GaAlNSb in R3m was studied in PET-OMat-S (machine-learned potential), where its formation energy per atom equals -0.28 eV atom⁻¹. Y2ScInN4 in Cmme, #67 was studied in DFT (LDA), where its hole effective mass m_h* harmonically averaged over directions equals 0.349 m_0. Within rev-vdW-DF2, GeSi3C in R3m, #160 (biaxially strained by +2.4% in the (0001) plane) is found to have a volume per atom of 17.7 A^3/atom. TiWGe in P-62m, #189 (biaxially strained by +1% in the (11-20) plane) was studied in MS2, where its DOS within ~0.2 eV of E_F equals 0.829 states/eV per atom. Sr7CaHf8O24 in Pm-3m, #221 was studied in DFT-PBE, where its average electron effective mass equals 0.49 m_0. Within DFT-PBE, MoVP2 in Imm2 is found to have a volume per atom of 14.0 A^3/atom. Within DFT (LDA), V3Pb in P63/mmc, #194 (remark: doubtful: it includes the strain energy of another functional's geometry) is found to have a formation energy per atom of 0.19 eV atom⁻¹. Y2Ti2O5S2 in I4/mmm, #139 was studied in DFT-PBEsol, where its lowest q = 0 optical phonon frequency ν_opt (minus sign if imaginary) equals 73.33 1/cm. Within rev-vdW-DF2, GeTaCSn in P3m1, #156 is found to have a DOS within ~0.2 eV of E_F of 0.515 states/eV per atom. A 2D form of GeS (uniaxial ε = -1.5% along the shortest lattice translation) was studied in SevenNet-0 (machine-learned potential), where its energy difference ΔE with respect to the unstrained lattice equals 0.386 meV/atom and its σ_2D (uniaxial, tensile positive) equals -0.206 N/m. Measurements on In2O3 (R-3c) find a volume of 12.61 Å³/atom (diffraction). In2O3 in R3m, #160 was studied in r2SCAN+SOC, where its volume per atom equals 13.4 A^3/atom. Within DFT-PBEsol, Ga2Al2N3As in Pm, #6 (uniaxial strain ∥ [100]: -1%) is found to have a volume per atom of 13.3 A^3/atom.